{"compound": "Sc2IrCo", "space_group": "Fm-3m", "method": "r2SCAN", "N(E) within ~0.2 eV of E_F [states/eV per atom]": 0.343, "average band velocity magnitude at E_F [10⁵ m/s]": 5.233, "spin polarization ratio near the Fermi energy [%]": 12.90, "largest on-site spin moment [μ_B]": 1.283}
{"compound": "CdZn7Se2Te6", "space_group": "Pmm2", "system": "neutral Zn vacancy (site 5 of 5), 32-atom cell, from the pure elements", "method": "r2SCAN", "defect formation energy [eV]": 2.76}
{"compound": "Gd-Ni-Al-Ga compound Gd3Ni3Al2Ga", "space_group": "Amm2", "method": "WC", "N(E) within ~0.4 eV of E_F [states/eV per atom]": 0.729, "spin polarization ratio near the Fermi energy [%]": -1.26, "largest on-site spin moment [μ_B]": 6.974}
{"compound": "NiZnGeO4", "space_group": "Cmcm", "method": "PBEsol+U", "remark": "not the ground state", "largest on-site spin moment [μ_B]": 1.762}
{"compound": "yttrium monosulfide (YS)", "system": "slab cut parallel to the (001) plane, thickness of about 11 Å, with substitution of the outermost Y by Gd", "method": "PBEsol", "mean nearest-neighbour distance [Å]": 2.695, "distance between the outermost atomic planes [Å]": 8.492, "shortest interatomic distance between a substituted site and the remainder of the film [Å]": 2.654}
{"compound": "Y3Au2Al", "space_group": "P4/mmm", "system": "neutral Al-on-Au antisite, 24-atom cell, from the pure elements", "method": "r2SCAN", "remark": "doubtful", "defect formation energy [eV]": 1.09}
{"compound": "Nb4Co3Ir", "space_group": "Pm", "method": "PBEsol+DMFT", "largest screened d-shell local moment in the paramagnetic phase [μ_B]": 0.172, "largest unscreened (instantaneous) d-shell local moment [μ_B]": 1.739, "m*/m_band": 1.224}
{"compound": "wurtzite-derived magnesium germanium nitride", "system": "bismuth on the germanium site (BiGe), on 1 of 8 sublattice sites", "method": "SCAN", "calculated largest spacing between adjacent energy levels near the Fermi level [eV]": 1.441, "calculated energy of the lowest unoccupied state relative to the highest occupied state [eV]": 0.343, "measured": "MgGeN2 (Pna21): band gap = 4.28 eV (film, optical transmittance)"}
{"compound": "Ni-Fe compound Ni3Fe", "space_group": "P4/mmm", "system": "(110) surface, 3.5 Å thick film", "method": "r2SCAN", "electron work function [eV]": 4.76}
{"compound": "CaRhCu4", "space_group": "F-43m", "system": "neutral Rh vacancy, 24-atom cell", "method": "optB88-vdW", "N(E) within ~0.4 eV of E_F [states/eV per atom]": 0.409}
{"compound": "4M-yttrium fluoroselenide", "system": "phosphorus on the selenium site (PSe) (site 1 of 4), 12.5% P-doped", "method": "HSE06", "remark": "doubtful", "total spin moment m_s of the cell [μ_B]": 0.500, "largest on-site spin moment [μ_B]": 0.273}
{"compound": "Hf3ZrIr2Ga6", "space_group": "R3m", "method": "PET-OMat-S (machine-learned potential)", "polycrystalline transverse sound velocity [km s⁻¹]": 2.406, "Debye temperature from elastic constants [K]": 311.9}
{"compound": "Sc4C2F3", "space_group": "P-3m1", "method": "rVV10", "softest optical mode frequency at q = 0 (negative if unstable) [cm-1]": 52.93}
{"compound": "GdCoBC", "space_group": "Cc", "method": "BEEF-vdW", "remark": "doubtful: it includes the strain energy of another functional's geometry", "enthalpy of mixing ΔH_mix from the Cc end members GdCoC2 and GdCoB2 [meV atom⁻¹]": -19.09}
{"compound": "Sn5PbSiO8", "space_group": "P1", "system": "close pair", "method": "TM", "calculated largest spacing between adjacent energy levels near the Fermi level [eV]": 1.774, "calculated energy of the lowest unoccupied state relative to the highest occupied state [eV]": 1.774}
{"compound": "Sc-Ag-Ga compound Sc3Ag2Ga4", "space_group": "C2/m", "system": "(001) surface, 21.8 Å thick film", "method": "r2SCAN+rVV10", "N(E) within ~0.2 eV of E_F [states/eV per atom]": 0.484}
{"compound": "Sn3SiGe4", "space_group": "Cm", "system": "neutral germanium vacancy defect (VGe) (site 8 of 8), supercell of 48 atoms", "method": "PBEsol", "remark": "doubtful: a label or description may not fit the structure that was computed", "N(E) within ~0.4 eV of E_F [states/eV per atom]": 0.196}
{"compound": "ZrCoSi", "space_group": "Pnma", "system": "(001) surface, 7.0 Å film", "method": "SG4", "electron work function [eV]": 3.34}
{"compound": "Hf5S4Se4Te2", "space_group": "Cm", "system": "antimony on the selenium site (SbSe) (site 3 of 4), on 1 of 8 sublattice sites", "method": "LDA", "remark": "doubtful: it includes the strain energy of another functional's geometry", "substitutional energy [eV]": 2.27}
{"compound": "TlAlI4", "space_group": "P21/c", "system": "neutral Al-on-Tl antisite, 24-atom cell", "method": "TASK", "calculated largest spacing between adjacent energy levels near the Fermi level [eV]": 4.026, "calculated energy of the lowest unoccupied state relative to the highest occupied state [eV]": 4.026}
{"compound": "kaolinite H4Al2Si2O9", "system": "2D form, 1-layer", "method": "PET-MAD-S 1.6+D3(BJ) (machine-learned potential)", "cleaving energy [J/m2]": 0.53}
{"compound": "A15 Cr3Rh", "space_group": "Pm-3n", "method": "HSE06", "N(E) within ~0.4 eV of E_F [states/eV per atom]": 0.943}
{"compound": "La2AsSe", "space_group": "I41/amd", "system": "antimony on the arsenic site (SbAs), on 1 of 8 sublattice sites", "method": "PBEsol", "substitutional energy [eV]": 0.85}
{"compound": "gallium(III) selenide (Ga2Se3)", "space_group": "C2/m", "system": "neutral selenium vacancy defect (VSe) (site 1 of 3), 30-atom simulation cell, Ga-rich chemical potentials", "method": "SOGGA11", "remark": "doubtful: it includes the strain energy of another functional's geometry", "defect formation energy [eV]": 0.96}